## V7Mo (space group P4/mmm)
DFT-HSE06 results
formation energy per atom: -0.03 eV atom⁻¹

## FePdF6 (space group R-3)
DFT (LDA) results
remark: doubtful: it includes the strain energy of another functional's geometry
formation energy per atom: -1.84 eV atom⁻¹

## Ta2MnNi (space group P4/mmm)
DFT-PBEsol results
formation energy per atom: -0.16 eV atom⁻¹

## GeHf4S7Se3 (space group P3m1)
DFT-r2SCAN results
remark: doubtful: it includes the strain energy of another functional's geometry
formation energy per atom: -1.44 eV atom⁻¹

## MoAg2Co (space group Cmcm)
DFT-r2SCAN results
remark: doubtful: it includes the strain energy of another functional's geometry
formation energy per atom: 0.66 eV atom⁻¹

## Ni2Te (space group P6_3/mmc)
MS2 results
remark: doubtful: it includes the strain energy of another functional's geometry
formation energy per atom: -0.01 eV atom⁻¹

## LiLaTi2O6 (space group R3)
r2SCAN+rVV10 results
remark: doubtful: it includes the strain energy of another functional's geometry
formation energy per atom: -3.39 eV atom⁻¹

## BaRh3Ge2 (space group P6/mmm)
r2SCAN-L results
remark: doubtful: it includes the strain energy of another functional's geometry
formation energy per atom: -0.66 eV atom⁻¹

## Ga3Al5N7As (space group P3m1)
DFT-HSE06 results
remark: doubtful: it includes the strain energy of another functional's geometry
formation energy per atom: -0.93 eV atom⁻¹

## zinc polonide (space group F-43m)
PBEsol+SOC results
formation energy per atom: -0.07 eV atom⁻¹

## Co2FeSi (space group Pm-3m)
SevenNet-l3i5 (machine-learned potential) results
formation energy per atom: -0.37 eV atom⁻¹
experiment: Co2FeSi (Fm-3m): formation enthalpy = -154 kJ/mol, or -0.398 eV/atom (powder, 298 K, high-temperature direct synthesis calorimetry)

## ordered In0.5Ga0.5P0.25As0.75 (space group F-43m)
DFT-HSE06 results
formation energy per atom: -0.38 eV atom⁻¹

## scheelite-type PbWO4 (space group I41/a)
DFT-HSE06 results
formation energy per atom: -1.89 eV atom⁻¹
experiment: formation enthalpy = -1121 kJ/mol (tetragonal)

## HgIn4Sb4Se (space group R3m)
DFT-r2SCAN results
formation energy per atom: -0.25 eV atom⁻¹

## ZrFeNi6 (space group P4/mmm)
DFT-r2SCAN results
formation energy per atom: -0.22 eV atom⁻¹

## Ba2CdPBi (space group Cmc2_1)
DFT-r2SCAN results
remark: doubtful: this method may have relaxed the cell to another structure than the given one
formation energy per atom: -0.99 eV atom⁻¹

## SrMnF6 (space group P312)
DFT-PBEsol results
formation energy per atom: -2.98 eV atom⁻¹

## ZrWO4 (space group I4_1/amd)
DFT-PBEsol results
formation energy per atom: -2.45 eV atom⁻¹

## Y3FeGa5 (space group P-62m)
SOGGA results
formation energy per atom: -0.61 eV atom⁻¹

## C8H9NSe (space group P-1)
SevenNet-0 (machine-learned potential) results
remark: doubtful: it includes the strain energy of another functional's geometry
formation energy per atom: -0.11 eV atom⁻¹

## CdSn2ZnO4 (space group Imm2)
rev-vdW-DF2 results
formation energy per atom: -1.21 eV atom⁻¹

## Hf5TaGeC3 (space group P3m1)
MACE-MPA-0 (machine-learned potential) results
formation energy per atom: -0.55 eV atom⁻¹

## Cr2Co5Ni (space group I4/mmm)
PET-OMat-S (machine-learned potential) results
formation energy per atom: 0.04 eV atom⁻¹

## CaPd5 (space group F-43m)
mBEEF results
remark: doubtful: it includes the strain energy of another functional's geometry
formation energy per atom: -0.36 eV atom⁻¹

## Sr2Ca2SbBiSe (space group I4mm)
DFT-PBEsol results
formation energy per atom: -1.20 eV atom⁻¹

## ordered W0.25Mo0.75STe (space group P-6m2)
r2SCAN+D3(BJ) results
formation energy per atom: -0.58 eV atom⁻¹

## Rb2PdNiH6 (space group P-3m1)
DFT-HSE06 results
formation energy per atom: -0.24 eV atom⁻¹

## In7P4Sb3 (space group R3m)
DFT-r2SCAN results
formation energy per atom: -0.25 eV atom⁻¹

## FeRhAl2 (space group P4/mmm)
DFT-HSE06 results
remark: doubtful: it includes the strain energy of another functional's geometry
formation energy per atom: -0.62 eV atom⁻¹

## Mg2Al2Se3Te2 (space group P-3m1)
r2SCAN+D3(BJ) results
formation energy per atom: -1.04 eV atom⁻¹

## Ni2Co3RuSi4 (space group C2/m)
SevenNet-0 (machine-learned potential) results
formation energy per atom: -0.45 eV atom⁻¹

## Na2HCl (space group P4/mmm)
RPA@r2SCAN results
remark: doubtful: it includes the strain energy of another functional's geometry
formation energy per atom: -1.17 eV atom⁻¹